First-principles data

Ga₄AsBi₃ in P4̄3m, No. 215 by LDA => V/N 28.3 A^3/atom
Ta₉Nb₂ in C2/m, No. 12 by PBEsol => V/N 17.7 A^3/atom
Rh₂Co₃PtAl₂ in Pmmm, No. 47 by HISS => magnetization M 0.88 Bohr magnetons per atom
Te2PtS6 in C2/m, +1.5% uniaxial strain along [010], other dimensions held by rev-vdW-DF2 => E_strained − E_unstrained 1.790 meV/atom, uniaxial stress (+ tensile, − compressive) 1.732 GPa
Sc₃Ti₅N₈ in R3̄m, No. 166 by SOGGA => calculated E_gap 0.00 eV
manganese mononitride (MnN) in I4/mmm, No. 139 by PBEsol+DMFT => largest long-lived d-shell local moment in the paramagnetic state 3.265 Bohr magnetons, largest instantaneous d-electron local moment 3.521 Bohr magnetons
LaHg₂Tl in Fm3̄m, No. 225 by PET-MAD-S 1.6 (machine-learned potential) => lowest optical phonon frequency at Γ (imaginary shown as negative) 70.83 cm-1
CrRu₃ in Pm3̄m, No. 221, +2.4% uniaxial strain parallel to [001] by LAK => electronic density of states near the Fermi level (within about 0.2 eV) 1.066 states/eV per atom, average electron speed at the Fermi level 4.377 10⁵ m/s, E_strained − E_unstrained 5.844 meV/atom, uniaxial stress (+ tensile, − compressive) 5.655 GPa
CuWS4 in P2/c by r2SCAN (remark: doubtful: the result may have an error that comes from the set-up or the analysis) => average distance from the S site to its first coordination shell 2.368 Å
MnSn₂O₂Cl₂ in C2/m, No. 12, all spins aligned parallel by B3LYP => calculated E_gap 3.86 eV
Ti₃Ir in Immm, No. 71 by LDA (remark: doubtful: it includes the strain energy of another functional's geometry) => total-energy difference E − E_Pm3̄n 17.12 meV/atom
Na₂SnBrI₃ in I4mm, No. 107, pressurized to 6 GPa by PBEsol (remark: doubtful: the k-mesh, or the interpolation on it, may be too coarse) => direction-averaged hole mass mh (harmonic mean) 0.138 m₀
BaW₇O₉ in P4/mmm, No. 123 by PET-OMAD-S (machine-learned potential) (remark: without LO-TO splitting) => ω_max(Γ) 585 cm-1
Ca₃SO₆ in R3̄, No. 148, at the lattice parameters of Ca₃SeO₆ by PBEsol => electron band mass 0.54 m₀
LaLuBi2 in P4/mmm by r2SCAN => second-order elastic constant C33 131.7 GPa, second-order elastic constant C44 22.67 GPa, VRH Poisson's ratio 0.246, isotropic aggregate VP 3.301 km/s, transverse elastic wave velocity in the polycrystal 1.917 km/s, ΘD (elastic) 196.3 K
Mo₂IrO₆ in P3̄m1, No. 164, pressurized to 2.5 GPa by HSE06 (remark: not the ground state) => electronic density of states near the Fermi level (within about 0.2 eV) 0.114 states/eV per atom, spin polarization near the Fermi level 7.96 %, highest spin magnetic moment among all atomic sites 1.431 Bohr magnetons
BaTiPb₂O₆ in F4̄3m, No. 216 by HSE06 => calculated E_gap 3.20 eV
Ta₃Cu₂ in I4/mmm, No. 139 by r2SCAN => electronic density of states near the Fermi level (within about 0.2 eV) 0.526 states/eV per atom
europium hydride chloride (EuHCl) in P4/nmm, No. 129, -1% uniaxial strain parallel to [110] by r2SCAN => V/N 18.5 A^3/atom
Cd4STe3 in R3m by PBEsol (remark: doubtful: the gap is so narrow that the bands may be inverted) => electron band mass 0.05 m₀
PbTaNbV₂O₁₁ in R3m, No. 160, +1% equibiaxial strain in (0001) by r2SCAN => V/N 15.4 A^3/atom
Zr₃AlO in Cmcm, No. 63, +1.5% equibiaxial strain in (001) by vdW-DF3-opt1 => electronic density of states near the Fermi level (within about 0.2 eV) 0.593 states/eV per atom
Ca3Co2O6 in R-3c by PBE+U => magnetization M 0.00 Bohr magnetons per atom; vs experiment: saturation moment per atom 0.4364 μB (Ca3Co2O6-type chain structure, magnetization)
Ti₂SiGeO₈ in I4̄m2, No. 119 by PBEsol => static dielectric constant κ 29.0
C14H12N2O4 in P-1, -0.8% biaxial strain in the (001) plane by rVV10 => E_strained − E_unstrained 0.052 meV/atom, average in-plane stress (σxx + σyy)/2 (tensile > 0) -0.103 GPa
PdNi₂AuIn₆ in Pm, No. 6 by SevenNet-0 (machine-learned potential) => GH 14.72 GPa, VRH Young's modulus 41.64 GPa, VRH Poisson's ratio 0.414, isotropic aggregate VP 3.307 km/s, transverse elastic wave velocity in the polycrystal 1.264 km/s, ΘD (elastic) 157.3 K
Nb3Si2 in P4/mbm by r2SCAN => V/N 15.9 A^3/atom
α-magnesium pyrovanadate, -1% uniaxial strain parallel to [010] by N12 => E_strained − E_unstrained 0.586 meV/atom, uniaxial stress (+ tensile, − compressive) -1.385 GPa
Sr2Fe2OSe2F2 in I4/mmm, spins ferromagnetic by LDA => magnetization M 0.83 Bohr magnetons per atom
Yb2Eu2Bi2O in I4/mmm by MACE-MPA-0 (machine-learned potential) => V/N 28.0 A^3/atom
AsPTe₂S₄ in P1, No. 1 by LDA (remark: doubtful) => electron band mass 0.31 m₀
Al₂GaP₂As in I4mm, No. 107, (110)-plane biaxial strain: +1.5%, cell clamped out of plane by PBEsol => electronic density of states near the Fermi level (within about 0.2 eV) 0.440 states/eV per atom, E_strained − E_unstrained 5.366 meV/atom, average in-plane stress (σxx + σyy)/2 (tensile > 0) 3.314 GPa